At the B3LYP+D3(BJ)-ATM level, a two-dimensional (2D) nanosheet of In4TeSeS2 shows a calculated smallest valence-to-conduction band gap at the same k-point of 2.347 eV.
At the PBE level, MgSrOS [No. 160] (12 GPa) shows an atomic volume of 15.8 Å³ per atom.
According to PET-MAD-S 1.6 (machine-learned potential), CdTe (cadmium telluride) [No. 181] (+1% uniaxial strain parallel to [0001]) has an atomic volume of 31.4 Å³ per atom. Experiment gives unstrained CdTe (F-43m) a volume of 34.01 Å³/atom (diffraction).
According to HSE06@PBE, Ga2AlN3 [No. 42] has a calculated bandgap energy of 2.27 eV. When Ga2AlN3 (alloy, P63mc) is measured, the band gap is 4.09 eV (film, photoluminescence peak).
According to PBE0@PBE, SiO2 (silica) [No. 181] (-3.6% (11-20) biaxial strain) has a calculated bandgap energy of 8.25 eV. When unstrained SiO2 (amorphous) is measured, the band gap is 8.9 eV (approximate).
At the r2SCAN level, alpha-sodium manganese dioxide [No. 12] (remark: not the ground state) shows an atomic volume of 10.8 Å³ per atom. When it is measured, the volume is 10.70 Å³/atom (diffraction).
According to SCAN, Cu2SiO4 [No. 121] has a DOS within ~0.2 eV of EF of 0.466 states/eV per atom.
At the LDA level, NiPtFeCr [No. 25] shows a magnetic moment of 0.00 Bohr magnetons per atom.
At the SevenNet-0 (machine-learned potential) level, Ti2PbBaO6 [No. 25] (remark: doubtful: it relaxed to a cell whose proportions differ from the given one's by over 8%) shows an atomic volume of 14.1 Å³ per atom.
At the BLYP level, Bi7Sb [No. 160] (+2% uniaxial strain parallel to [0001]) (remark: doubtful: it relaxed to a cell whose proportions differ from the given one's by over 8%) shows an energy difference ΔE with respect to the unstrained lattice of 0.439 meV per atom and a uniaxial stress (+ tensile, − compressive) of 0.154 GPa.
According to PBEsol, YGaN2 [P-3m1] has an atomic volume of 11.9 Å³ per atom.
According to PET-OMAD-S (machine-learned potential), MnP-type palladium monosilicide [No. 62] (+1.5% (001) biaxial strain) has an energy difference ΔE with respect to the unstrained lattice of 3.784 meV per atom and an average in-plane stress (σxx + σyy)/2 (tensile > 0) of 2.684 GPa.